DFT results

## trigonal ordered InAs₀.₅Sb₀.₅ (P3m1, #156)
r2SCAN meta-GGA results
unit-cell edge length a: 4.468 Å
c-axis length: 7.363 Å

## triclinic ordered SnS₀.₅Se₁.₅ (P1̄, #2)
PBE+D3(BJ) results
unit-cell edge length a: 3.795 Å
b: 6.562 Å
c-axis length: 12.50 Å

## monoclinic ordered Mo₀.₂₅W₀.₇₅Te₂ (Pm, #6)
r2SCAN+D3(BJ) results
unit-cell edge length a: 6.286 Å
b: 3.505 Å
c-axis length: 14.16 Å
angle between the a and c axes of the conventional cell: 90.02 °

## InAlAsP (P3m1), Si substituting for As, 1 in 9
r2SCAN meta-GGA results
unit-cell edge length a: 4.079 Å
c-axis length: 6.733 Å
mean distance between the dopant and its 4 nearest neighbours: 2.478 Å
volumetric strain based on volume per atom: 0.008 %

## tetragonal MnPt (P4/mmm, #123)
DFT (PBE) results
unit-cell edge length a: 2.939 Å
c-axis length: 3.499 Å
density ρ: 13.74 g/cm³
mean nearest-neighbour distance: 2.717 Å
Pt–neighbour distance averaged over the 8 closest atoms: 2.717 Å
experiment: a = 2.726, c = 3.712 Å (diffraction)

## titanium disulfide, I_{S} in a sheet, 1 in 24
DFT (PBE) results
unit-cell edge length a: 3.435 Å
thickness between the outermost atoms: 3.406 Å
mean distance between the dopant and its 3 nearest neighbours: 2.933 Å
areal strain based on area per atom: 1.331 %

## alpha-Si3N4 (P31c), Ge substituting for Si (site 2 of 2), 1 in 12
DFT (PBEsol) results
unit-cell edge length a: 7.842 Å
c-axis length: 5.675 Å
mean distance between the dopant and its 4 nearest neighbours: 1.834 Å
volumetric strain based on volume per atom: 1.536 %

## rhombohedral Hf₈C₅ (R3̄m, #166), Ta_{Hf} (3-fold site), 12.5% Ta
DFT (PBEsol) results
unit-cell edge length a: 6.463 Å
c-axis length: 15.80 Å
mean distance between the dopant and its 3 nearest neighbours: 2.159 Å
volumetric strain based on volume per atom: -1.783 %

## rhombohedral ordered Cd₀.₅Hg₀.₅Se (R3m, #160)
DFT (PBE) results
unit-cell edge length a: 4.408 Å
c-axis length: 21.54 Å

## HfTi3O8 (Cmmm)
DFT (PBE) results
unit-cell edge length a: 6.622 Å
b: 6.666 Å
c-axis length: 6.078 Å
density ρ: 5.571 g/cm³
mean nearest-neighbour distance: 1.976 Å
O–neighbour distance averaged over the 3 closest atoms: 2.007 Å

## cubic Ir₄ScSm (F4̄3m, #216), Fe_{Ir}, 25% Fe
DFT (PBEsol) results
unit-cell edge length a: 7.354 Å
mean distance between the dopant and its 6 nearest neighbours: 2.521 Å
volumetric strain based on volume per atom: -3.922 %

## Pb5S4Se (Immm)
DFT (PBEsol) results
unit-cell edge length a: 4.197 Å
b: 5.944 Å
c-axis length: 20.99 Å
density ρ: 7.884 g/cm³
mean nearest-neighbour distance: 2.949 Å
minimum nearest-neighbour distance: 2.936 Å